First-principles data

formula  symmetry  case  observed  functional  remark  result
LiZnGe  F-43m  -  -  SevenNet-l3i5 (machine-learned potential)  -  formation energy from the elements 0.06 eV/atom
ordered PbS$_{0.25}$Se$_{0.5}$Te$_{0.25}$  P2/m  +1.6% biaxial strain in the (001) plane  -  HISS+SOC  -  atomic volume 29.4 Å³/atom
Al$_{2}$TeS$_{4}$  C2/m  -  -  rev-vdW-DF2  -  lowest zone-center optical phonon frequency (negative if imaginary) 65.03 cm-1
WCl6  R-3  -  -  rev-vdW-DF2  -  calculated direct band gap 1.609 eV
wurtzite ZnS  P6$_{3}$mc  -  volume 19.81 Å³/atom (diffraction)  Stillinger-Weber (force field)  -  atomic volume 19.7 Å³/atom
AgInS$_{2}$O$_{8}$  C2/m  -  -  SevenNet-0 (machine-learned potential)  -  lowest zone-center optical phonon frequency (negative if imaginary) 17.49 cm-1
GeBi$_{4}$Te$_{7}$  P-3m1  -1% biaxial strain in the (0001) plane  unstrained GeBi4Te7 (P-3m1): band gap 0.22 eV (0 K)  M06  -  calculated direct band gap 1.738 eV
NbSi$_{3}$CGe$_{3}$  R3m  -  -  DFT-PBEsol  -  lowest zone-center optical phonon frequency (negative if imaginary) 49.57 cm-1
anticotunnite Li$_{2}$O  -  -  Li2O (fluorite type, Fm-3m): formation enthalpy -142.4 kcal/mol (298 K)  DFT-PBEsol  -  formation energy from the elements -1.79 eV/atom
anatase-type SnO$_{2}$  -  -  SnO2 (P42/mnm): band gap 3.5 eV (n-type electrode)  DFT (LDA)  -  calculated band-gap energy 1.70 eV
Y$_{2}$PtNi  P4/mmm  -  -  HSE12  doubtful  average v$_{F}$ 8.000 10⁵ m/s
Mg$_{2}$VO$_{4}$  C2/m  -  -  DFT (r2SCAN)  -  Debye temperature from elastic constants 557.1 K
LiSn$_{2}$Cl$_{5}$  P1  -  -  DFT-PBEsol  -  Debye temperature from elastic constants 157.6 K
Sn2Pb3Si3  Cmm2  -0.5% biaxial strain in the (001) plane  -  PET-MAD-S 1.6 (machine-learned potential)  -  atomic volume 30.9 Å³/atom
rhombohedral Cu3K2P2Rb  R-3m  -  -  WC  -  calculated band-gap energy 1.16 eV
2H-barium nickelate  -  -2% [0001] uniaxial strain  unstrained BaNiO3 (P63/mmc): volume 13.20 Å³/atom (diffraction)  OFR2  -  atomic volume 12.8 Å³/atom
NbTi4Mo  P3m1  -  -  HISS  -  calculated band-gap energy 0.00 eV
ordered IrPTe$_{0.25}$Se$_{0.75}$  R3  -  -  PET-OMAD-S (machine-learned potential)  -  formation energy from the elements -0.63 eV/atom
CuYTe$_{2}$  I-42d  -  -  DFT (r2SCAN)  -  crystallographic density D$_{x}$ 5.103 g cm⁻³; average nearest-neighbor distance 2.710 Å; lattice parameter a 6.431 Å; c 12.83 Å; average Y-site bond length (4 nearest neighbors) 2.955 Å
YSi2  P6/mmm  +1.6% uniaxial strain along [0001]  -  PET-MAD-S 1.6 (machine-learned potential)  -  lowest zone-center optical phonon frequency (negative if imaginary) 138.7 cm-1
Ti2CGe MAX phase  P63/mmc  +1.5% biaxial strain in the (10-10) plane  -  DFT-PBEsol  -  λ$_{ep}$ 0.317; electronic mean free path at T = 300 K 8.170 nm
LaCu$_{4}$Zn$_{2}$  I4/mmm  -  -  hybrid DFT (HSE06)  -  calculated band-gap energy 0.00 eV
KSrAs  F-43m  -  -  DFT (LDA)  without LO-TO splitting  ω$_{max}$(Γ) 152 cm-1
ordered PbS$_{0.4}$Te$_{0.6}$  C2/m  -  -  DFT (LDA)  -  formation energy from the elements -0.45 eV/atom